{"formula": "TaRuCo2", "sg": "P4/mmm", "case": "+4.5% shear strain between [001] and [110]", "xc": "LAK", "theoretical bandgap energy [eV]": 0.00}
{"formula": "trigonal Zn₅CdS₄Se₂", "sg": "No. 156", "case": "uniaxial strain ∥ [11̄00]: +0.8%", "xc": "HSE06@PBE", "theoretical bandgap energy [eV]": 2.24}
{"formula": "rock-salt SrTe", "sg": "No. 225", "case": "under biaxial strain of -3.6% in the (111) plane", "xc": "PBE0", "theoretical bandgap energy [eV]": 2.77, "expt.": "unstrained SrTe (Fm-3m): smallest direct gap = 3.6 eV (optical spectroscopy)"}
{"formula": "tetragonal TiBa₃O₅", "sg": "No. 140", "case": "under 8 GPa pressure", "xc": "GGA-PBE", "theoretical bandgap energy [eV]": 2.62}
{"formula": "orthorhombic FeTiO₄", "sg": "No. 21", "case": "uniaxial strain ∥ [110]: +0.75%", "xc": "GGA-PBEsol", "theoretical bandgap energy [eV]": 0.00}
{"formula": "AgGaSeS", "sg": "I212121", "case": "-3% biaxial strain in the (001) plane, other dimensions held", "xc": "GGA-PBEsol", "theoretical bandgap energy [eV]": 0.75, "expt.": "AgGaSeS (alloy, I-42d): band gap = 2.33 eV (nanostructure, UV-vis absorption edge extrapolation)"}
{"formula": "hexagonal Co₆MgGe₃Si₃", "sg": "No. 187", "case": "under 6 GPa pressure", "xc": "optB88-vdW", "theoretical bandgap energy [eV]": 0.00}
{"formula": "monoclinic SnHg₄GeSe₈", "sg": "No. 5", "case": "uniaxial strain ∥ [010]: +3.6%", "xc": "HSE06@PBE", "theoretical bandgap energy [eV]": 0.98}
{"formula": "rhombohedral Ga₂PBr", "sg": "No. 160", "xc": "PBEsol+D3", "theoretical bandgap energy [eV]": 1.01}
{"formula": "cubic MnCs₂F₆", "sg": "No. 225", "xc": "GGA-PBEsol", "theoretical bandgap energy [eV]": 2.54}
{"formula": "SnZnSSe", "sg": "P-6m2", "case": "at 4 GPa", "xc": "rev-vdW-DF2", "theoretical bandgap energy [eV]": 0.16}
{"formula": "monoclinic MoW₆Ta", "sg": "No. 10", "case": "under biaxial strain of +1% in the (001) plane", "xc": "r²SCAN", "theoretical bandgap energy [eV]": 0.00}
{"formula": "tetragonal Cd₃ZnSe₄", "sg": "No. 121", "case": "uniaxial strain ∥ [110]: -2.4%", "xc": "PBE+D2", "theoretical bandgap energy [eV]": 0.64}
{"formula": "InGaSiO4", "sg": "C2/m", "xc": "AM05", "theoretical bandgap energy [eV]": 0.00}
{"formula": "tetragonal Mn₂CsB₂", "sg": "No. 139", "xc": "BLYP", "theoretical bandgap energy [eV]": 0.00}
{"formula": "trigonal AlGa₂BN₂As₂", "sg": "No. 156", "xc": "r2SCAN+rVV10", "theoretical bandgap energy [eV]": 0.00}
{"formula": "monoclinic Al₂S₃", "sg": "No. 9", "case": "at the lattice parameters of Ga₂S₃", "xc": "GW (G0W0 from PBE)", "theoretical bandgap energy [eV]": 4.33, "expt.": "unstrained Al2S3 (α, P61): band gap = 4.1 eV (300 K)"}
{"formula": "rhombohedral Al₂AsSb", "sg": "No. 160", "case": "under biaxial strain of -0.75% in the (0001) plane", "xc": "PBEsol0", "theoretical bandgap energy [eV]": 1.86}
{"formula": "orthorhombic WHfO₅", "sg": "No. 31", "xc": "GGA-PBEsol", "theoretical bandgap energy [eV]": 0.81}
{"formula": "rhombohedral Hf₇CN₆", "sg": "No. 166", "case": "+2% (0001) biaxial strain, out-of-plane dimension fixed", "xc": "vdW-DF", "theoretical bandgap energy [eV]": 0.00}
{"formula": "tetragonal CoFeB₂", "sg": "No. 119", "case": "under biaxial strain of -2.25% in the (001) plane", "xc": "WC", "theoretical bandgap energy [eV]": 0.00}
{"formula": "monoclinic HgAgAsS₃", "sg": "No. 9", "case": "under biaxial strain of -0.8% in the (010) plane", "xc": "r²SCAN", "theoretical bandgap energy [eV]": 1.45, "expt.": "unstrained HgAgAsS3 (Cc): optical gap = 1.9 eV (at an unstated temperature)"}
{"formula": "tetragonal Ga₂NiPt", "sg": "No. 123", "case": "under biaxial strain of +1.2% in the (001) plane", "xc": "GGA-PBE", "theoretical bandgap energy [eV]": 0.00}
{"formula": "Sn7ZnO8", "sg": "Pmm2", "case": "-0.5% biaxial strain in the (001) plane", "xc": "PBE+D3(BJ)", "theoretical bandgap energy [eV]": 0.58}
{"formula": "LiTaO3", "sg": "Cmcm", "xc": "HSE06@PBE", "theoretical bandgap energy [eV]": 5.57, "expt.": "LiTaO3 (R3c): band gap = 4.53 eV (powder, diffuse reflectance)"}
{"formula": "Ga2Al2AsP3", "sg": "Fmm2", "case": "-1% uniaxial strain along [010]", "xc": "HSE06@PBE", "theoretical bandgap energy [eV]": 2.08}
{"formula": "tetragonal ZnMgO₂", "sg": "No. 122", "case": "under biaxial strain of -0.5% in the (100) plane", "xc": "HSE06@PBE", "theoretical bandgap energy [eV]": 3.79, "expt.": "Mg0.5Zn0.5O (alloy): band gap = 4.5 eV (film, metastable solid solution)"}
{"formula": "Sn₃CdO₄", "case": "2D sheet", "xc": "HSE06@PBE", "theoretical bandgap energy [eV]": 2.27}
{"formula": "GeSi2N4", "sg": "P21/m", "case": "+1.6% biaxial strain in the (001) plane, other dimensions held", "xc": "GFN1-xTB (tight binding)", "theoretical bandgap energy [eV]": 3.35}
{"formula": "fluorite-type CoSi₂", "sg": "No. 225", "xc": "vdW-DF-cx", "theoretical bandgap energy [eV]": 0.00}
{"formula": "bcc Fe", "sg": "No. 229", "case": "under 4 GPa pressure", "xc": "GGA-PBE", "theoretical bandgap energy [eV]": 0.00, "expt.": "Fe (Im-3m) at ambient pressure: band gap = 0 eV (a metal, no gap)"}
{"formula": "Sr2TiMoO6", "sg": "I4/m", "case": "+1% biaxial strain in the (110) plane", "xc": "HSE", "theoretical bandgap energy [eV]": 0.00}